First-principles data

rev-vdW-DF2 predicts that Ge1 Se1 in F4̄3m has a DOS near EF (about ±0.2 eV) of 0.200 states/eV per atom, a Fermi velocity averaged over the Fermi surface of 3.634 10⁵ m/s and an energy relative to the rock-salt phase of 301.6 meV/atom. LAK predicts that Hf1 Ni1 Pt2 Si4 in Pm has a DOS near EF (about ±0.2 eV) of 0.372 states/eV per atom. PBE+D3 gives rocksalt GaP in Fm3̄m a DOS near EF (about ±0.2 eV) of 0.530 states/eV per atom and a Fermi velocity averaged over the Fermi surface of 8.210 10⁵ m/s. LDA predicts that Ba1 Bi2 Pd2 in P4/mmm has a DOS near EF (about ±0.2 eV) of 0.488 states/eV per atom. WC predicts that CoPdGe in P4/nmm (on the lattice of TiPdGe) has a DOS near EF (about ±0.2 eV) of 1.072 states/eV per atom, a near-EF spin polarization of -71.80 % and a highest spin moment of any atom of 0.776 μ_B. AM05 gives Mn1 P1 Ta1 in P4/nmm a DOS near EF (about ±0.2 eV) of 0.574 states/eV per atom, a near-EF spin polarization of -1.91 % and a highest spin moment of any atom of 1.610 μ_B. PBEsol gives Ba1 Cl1 P1 Ti1 in R3m (remark: doubtful) a DOS near EF (about ±0.2 eV) of 0.582 states/eV per atom. LDA (VWN) predicts that TiTa2NbC4 in C2/m (+2% uniaxial strain along [100]) has a DOS near EF (about ±0.2 eV) of 0.331 states/eV per atom. r2SCAN gives Hg2O in Pn-3m (at 0.5 GPa) (remark: doubtful) a DOS near EF (about ±0.2 eV) of 0.260 states/eV per atom. PBEsol predicts that Au1 Co1 Si2 in Pmn2₁ (-3.6% axial strain in the [100] direction) has a DOS near EF (about ±0.2 eV) of 0.376 states/eV per atom. PBE gives Co1 Ni3 Sn4 in R3 a DOS near EF (about ±0.2 eV) of 0.608 states/eV per atom, a Hill shear modulus of 6.45 GPa, an E_Hill of 18.94 GPa, an elastic constant C11 of 113.2 GPa, an elastic constant C12 of 100.2 GPa and an elastic constant C13 of 96.82 GPa. PBEsol predicts that Al1 Cu2 I1 N2 in I4̄m2 has a DOS near EF (about ±0.2 eV) of 0.279 states/eV per atom. PBE predicts that C15 ZrZn2 in Fd-3m (-2% uniaxial strain along [001]) has a DOS near EF (about ±0.2 eV) of 1.214 states/eV per atom. revTPSS gives FeNi2 in Cmmm a DOS near EF (about ±0.2 eV) of 0.777 states/eV per atom, a near-EF spin polarization of -60.32 % and a highest spin moment of any atom of 2.805 μ_B. vdW-DF-C09 predicts that Mg2 Ni1 in Fm3̄m has a DOS near EF (about ±0.2 eV) of 0.400 states/eV per atom and a Fermi velocity averaged over the Fermi surface of 7.636 10⁵ m/s. WC predicts that B1 Fe1 Ni1 in Ima2 (+3.6% equibiaxial strain in (001), other strain components zero) has a DOS near EF (about ±0.2 eV) of 0.773 states/eV per atom, a near-EF spin polarization of -37.20 % and a highest spin moment of any atom of 2.009 μ_B. PBE predicts that Ba1 Hf1 O6 Ru1 Sr1 in F4̄3m has a DOS near EF (about ±0.2 eV) of 0.269 states/eV per atom, a near-EF spin polarization of -96.99 % and a highest spin moment of any atom of 1.389 μ_B. PBEsol predicts that Co3 Ir3 Mo1 Ti1 in P4̄m2 (biaxially strained by +2% in the (001) plane) has a DOS near EF (about ±0.2 eV) of 0.743 states/eV per atom, an E_strain of 14.68 meV/atom and an average in-plane normal stress (+ tensile, − compressive) of 8.995 GPa. PBE predicts that Ir1 O4 Ta1 in Cmmm has a DOS near EF (about ±0.2 eV) of 0.252 states/eV per atom. r²SCAN+rVV10 predicts that Al2 Hg1 Li1 Pd4 in R3̄m has a DOS near EF (about ±0.2 eV) of 0.347 states/eV per atom. PBEsol gives PdCu5 in C2/m a DOS near EF (about ±0.2 eV) of 0.309 states/eV per atom. LDA predicts that tetragonal CsO₂ in I4/mmm has a DOS near EF (about ±0.2 eV) of 2.025 states/eV per atom and a Fermi velocity averaged over the Fermi surface of 1.057 10⁵ m/s. LDA (VWN) predicts that Mo1 N2 W1 in Pmm2 (biaxially strained by -1% in the (100) plane) has a DOS near EF (about ±0.2 eV) of 0.524 states/eV per atom. PBEsol gives La4InSnSi4 in P4/m a DOS near EF (about ±0.2 eV) of 0.453 states/eV per atom. rev-vdW-DF2 gives In4 Se3 in R3̄m (lattice fixed to that of Bi₄Se₃) a DOS near EF (about ±0.2 eV) of 0.439 states/eV per atom. WC gives Fe1 Ni3 in R3̄m (pressurized to 12 GPa) a DOS near EF (about ±0.2 eV) of 1.145 states/eV per atom, a Fermi velocity averaged over the Fermi surface of 2.833 10⁵ m/s, a near-EF spin polarization of -61.30 % and a highest spin moment of any atom of 2.339 μ_B. When Fe1 Ni3 (Pm-3m) at ambient pressure is measured, the ordered moment is 2.97 μB (for Fe, neutron diffraction). SCAN gives Nb3MoO6 in R3 a DOS near EF (about ±0.2 eV) of 0.641 states/eV per atom. LDA predicts that NiAs-type CrSb in P6₃/mmc (pressurized to 7.5 GPa) has a DOS near EF (about ±0.2 eV) of 0.723 states/eV per atom, a near-EF spin polarization of 23.58 % and a highest spin moment of any atom of 2.101 μ_B. When CrSb (P63/mmc) is measured, the ordered moment is 2.48 μB (for Cr, give or take 0.13, at 1.5 K, by neutron diffraction, on a single crystal). LDA predicts that Nb2 S1 Se2 Te1 in P3m1 (biaxially strained by +1% in the (0001) plane) has a DOS near EF (about ±0.2 eV) of 0.968 states/eV per atom. PBE predicts that Co3 La2 in Cmce (biaxially strained by +2% in the (001) plane) has a DOS near EF (about ±0.2 eV) of 0.952 states/eV per atom, a near-EF spin polarization of -28.97 %, a highest spin moment of any atom of 0.828 μ_B, an E_strain of 1.233 meV/atom and an average in-plane normal stress (+ tensile, − compressive) of 0.559 GPa. As measured, unstrained Co3 La2 (Cmce) has an ordered moment of 0.35 μB (powder, for Co, neutron diffraction). revTPSS predicts that Ge2 Th1 in I4₁/amd has a DOS near EF (about ±0.2 eV) of 0.553 states/eV per atom. PBEsol gives Cu1 Zr1 in Cmcm a DOS near EF (about ±0.2 eV) of 0.927 states/eV per atom and an energy per atom referenced to the CsCl-type structure of -26.74 meV/atom.